Q: What does r2SCAN give for an O-for-N substitution (O_N) (site 4 of 8) in ordered Sn0.5Si2.5N4 (space group Pm, #6) (with 12.5% oxygen)?
A: The lattice constant a is 7.663 Å, the unit-cell parameter b is 2.955 Å, the cell parameter along the c axis is 8.250 Å, the mean dopant-site bond length (CN = 2) is 1.684 Å and the ΔV_atom/V_atom is 0.736 %.

Q: What does PW91 give for ZrNbN2 (space group P-6m2)?
A: The density of states within about 0.2 eV of the Fermi energy is 0.382 states/eV per atom and the average electron speed at the Fermi level is 4.240 10⁵ m/s.

Task: estimate the PET-OMat-S (machine-learned potential) result for a neutral Cu-on-Al antisite (site 2 of 4) in CuAl7 (space group C2/m) (24-atom cell, Al-rich).
Answer: defect formation energy 0.09 eV

Q: What does HSE06@PBE give for a two-dimensional crystal of SSeW (space group R3m, #160) (layer count 2)?
A: The computed band-gap energy is 1.47 eV.
When SSeW (R3m) is measured, the optical gap is 1.84 eV (film, 1 layer, photoluminescence band centre).

Q: What does PBEsol give for a neutral Ge vacancy (site 4 of 5) in Ge5Sn (space group P3m1) (24-atom cell)?
A: The average outward breathing displacement of the defect's nearest neighbours is -0.430 Å and the max. displacement of host atoms is 1.045 Å.

Q: What does PBEsol give for CsCl-type ruthenium monosilicide?
A: The lattice constant a is 2.910 Å.
As measured, it has a = 2.909 Å (CsCl type).

Q: What does r2SCAN give for the (111) surface plane of gold (Au) (space group Fm-3m, #225) (d_slab = 9.4 Å) (remark: doubtful: it includes the strain energy of another functional's geometry)?
A: The specific surface energy is 0.85 J/m^2.
Experimentally, Au (Fm-3m) has a mean surface energy of 1.35 J/m² (solid-vapor interface).

Task: estimate the r2SCAN result for an In-for-Li substitution (In_Li) in Hg3Li (space group P6_3/mmc, #194) (1-in-6 doping, with +1.2% equibiaxial strain parallel to (0001)) (remark: doubtful: it includes the strain energy of another functional's geometry).
Answer: substitution energy 1.08 eV

Q: What does PBE give for the (111) surface plane of dipotassium hexachlorotungstate (K2WCl6) (space group Fm-3m, #225) (d_slab = 17.3 Å)?
A: The specific surface energy is 0.06 J/m^2.

Task: estimate the PBEsol result for Mo2Si6W(001) surface (space group Immm, #71) (d_slab = 19.2 Å).
Answer: density of states within about 0.2 eV of the Fermi energy 0.333 states/eV per atom

Q: What does BLYP give for MoSi6W2(100) surface (space group Fmmm, #69) (d_slab = 9.1 Å) (remark: doubtful: it includes the strain energy of another functional's geometry)?
A: The specific surface energy is 1.53 J/m^2.

Q: What does r2SCAN give for the (010) surface plane of aluminum orthoniobate (AlNbO4) (space group Pbcn, #60) (d_slab = 16.9 Å)?
A: The electron affinity χ is 3.97 eV.